Calculated properties

Measurements on LaNbO4 (C2/c) find an optical gap of 4.35 eV (from a fit that allows for excitons, at an unstated temperature, by diffuse reflectance, on a powder). According to DFT-HSE06, monoclinic lanthanum orthoniobate has a calculated band gap of 5.14 eV.

At the GW (G0W0 from PBE) level, O8Si2TiZr in #71 shows a calculated band gap of 3.07 eV.

At the DD-r2SCANH level, Pb4S2SeTe in #47 shows a calculated band gap of 0.56 eV.

When Bi2Pd (β, I4/mmm) is measured, the band gap is 0 eV (a metal, no gap). At the DFT-HSE06 level, Bi2Pd in #12 shows a calculated band gap of 0.00 eV.

According to TM, Mg3Pd2Sc3Si in #189 has a calculated band gap of 0.00 eV.

At the DFT-HSE06 level, AlAs2In2N in #119 (+0.5% equibiaxial strain in (001)) shows a calculated band gap of 0.15 eV.

According to DFT-PBEsol, AlPS3Se in #1 (+1.6% equibiaxial strain in (001)) has a calculated band gap of 1.78 eV.

In the lab, CuAlCl4 (P-42c) shows an optical gap of 4.3 eV (powder, diffuse reflectance edge). At the DSH level, cuprous tetrachloroaluminate (CuAlCl4) in #82 shows a calculated band gap of 7.38 eV.

According to HLE16, BaPb3O4 in I4mm has a calculated band gap of 3.07 eV.

According to MVS, AlInPt6 in #123 has a calculated band gap of 0.00 eV.

According to DFT-HSE06, C2CrMoTaV in #99 (uniaxially strained by +1% along [110]) has a calculated band gap of 0.00 eV.

According to DFT-HSE06, BeCd2Se4Zn in #111 has a calculated band gap of 2.21 eV.

According to DD-RSH-CAM, Ba2Sb2O7 in Imma has a calculated band gap of 4.37 eV.

At the PBEsol+SOC level, BaIn2Ga2 in I4/mmm (+2.4% biaxial strain in the (110) plane) shows a calculated band gap of 0.00 eV.

According to evGW@r2SCAN, Al2GaO6Sc in #160 has a calculated band gap of 6.07 eV.

At the MS-PBEl level, As3Ga3NSb in #25 shows a calculated band gap of 0.00 eV.